Sr6Zn5Al in Cmmm by HSE06 -> calculated band gap 0.00 eV
Ru6Pt in C2/m, (100) surface, 4.4 Å film by HSE06 -> calculated band gap 0.00 eV
monoclinic Al1 Ga1 In2 Te4 (100) in C2, No. 5, film thickness 10.5 Å by HISS (remark: doubtful: the cells may differ in a second way, such as a distortion that only some of them made, so their differences needn't come from the stated change) -> calculated band gap 0.75 eV
tetragonal Ru1 Zn1 Zr2 (110) in P4/mmm, No. 123, film thickness 6.9 Å by r2SCAN+D3(BJ)-ATM -> calculated band gap 0.00 eV
monoclinic Al1 Cu5 Ni2 Pt2 (100) in C2, No. 5, film thickness 8.4 Å by HISS -> calculated band gap 0.00 eV
Ba5 Ga1 Mg4, slab model of the (110) surface, parent-cubic {110} orientation, with a thickness of about 9 Å by PBEsol -> calculated band gap 0.00 eV
Zr4NiBi2 in I4/mcm, (101) surface, 11.5 Å film by HSE06 -> calculated band gap 0.00 eV
tetragonal Fe1 Si2 in P4<sub>2</sub>/mnm, No. 136 by HSE06 -> calculated band gap 1.05 eV [lab value: Fe1 Si2 (beta (orthorhombic), Cmce): band gap = 0.81 eV (single crystal, 4 K, optical transmission)]
rhombohedral Au4 Cu1 Ga2 Sr1 (10-10) in R-3m, No. 166, film thickness 6.3 Å by PBEsol -> calculated band gap 0.00 eV
tetragonal Ga2 Si1 Te1 in I-42d, No. 122 by DD-r2SCANH -> calculated band gap 1.40 eV
tetragonal Al2 Mo1 O6 (100) in P4<sub>2</sub>/mnm, No. 136, film thickness 4.5 Å by HSE06 -> calculated band gap 3.25 eV
Sr3CaAu2Zn6 in Pm by PBEsol -> calculated band gap 0.00 eV
MgZnGa2Al2O8 in Imm2 by B3PW91 -> calculated band gap 5.63 eV
Mg2ZrTi in P4mm, (110) surface, 10.5 Å film by HSE06 -> calculated band gap 0.00 eV
hexagonal Mg3 Pd2 Pt1 Y3 in P-62m, No. 189 by MS-PBEl -> calculated band gap 0.00 eV
trigonal Ba1 Fe1 O6 Te1 (11-20) in P312, No. 149, film thickness 10.2 Å by HSE06 -> calculated band gap 2.03 eV